Simulation summary

| Formula | Symmetry | Case | Theory | Remark | Result | expt. |
|---|---|---|---|---|---|---|
| Sr2Ir3AgSn4 | P-4m2 | neutral Ir-on-Sn antisite (site 2 of 3), 30-atom cell, from the pure elements | mBEEF | doubtful: it includes the strain energy of another functional's geometry | E_form 2.0 eV | - |
| Ba3Au4 | R-3 | neutral Ba vacancy, 28-atom cell, Au-rich | GGA-PBEsol | - | E_form 0.4 eV | - |
| bcc V | - | - | MEAM (force field) | - | cell volume per atom 14 A^3/atom | volume 13.83 Å³/atom (298 K, diffraction) |
| D022 TaPd3 | - | vanadium substitutional on palladium (site 1 of 2), 1 out of 27 | r²SCAN | - | a-axis length 3.897 angstrom; lattice parameter c 8.000 angstrom; ⟨dNN⟩ (dopant site, 12-fold coordination) 2.765 angstrom; relative change in volume per atom 0.030 % | - |
| Hf2IrPd | - | film, in (001) orientation,, around 9 Å in thickness, indices relative to the ordered structure's axes, outermost Ir exchanged for Rh | r²SCAN | - | near-Fermi-level density of states (DOS, window half-width ≈ 0.2 eV) 0.662 states/eV per atom | - |
| NiCo2Se4 | C2/m | (010) surface, 7.1 Å film | DFT-LDA | - | work function φ 5.2 eV | - |
| 15R-SiC | R3m | Pt substituting for Si (site 4 of 5), 1 in 35 | PET-OMat-S+D3(BJ) (machine-learned potential) | - | ΔE_sub 5.1 eV | - |
| RuB2 | Pmmn | - | r²SCAN+SOC | - | near-Fermi-level density of states (DOS, window half-width ≈ 0.2 eV) 0.192 states/eV per atom | - |